Formula	Symmetry	System	Theory	Remark	Highest phonon wavenumber at q = 0 (without LO–TO splitting) [1/cm]	experiment
fluorite-type SrCl2	Fm-3m	+2.4% biaxial strain in the (111) plane	DFT-r2SCAN	without LO-TO splitting	181	-
Tl2HgSiSe4	I-42m	-	DFT-HSE06	without LO-TO splitting	408	-
La3Zn2Ga	P4/mmm	-1.5% biaxial strain in the (100) plane	DFT-r2SCAN	without LO-TO splitting	120	-
TiPtZn	P4/nmm	-	DFT-PBEsol	without LO-TO splitting	282	-
HfGe2	P6222	on the lattice of TaGe2	DFT-r2SCAN	without LO-TO splitting	262	-
GeSi5C2	Pmm2	+3.6% uniaxial strain along [100]	GFN1-xTB (tight binding)	without LO-TO splitting	541	-
In3Ga3N5As	P3m1	-	PET-OMat-S (machine-learned potential)	without LO-TO splitting	680	-
silica	P-3m1	-	optB88-vdW	without LO-TO splitting	828	SiO2 (P42/mnm): highest zone-centre phonon 966.2 cm⁻¹ (Raman)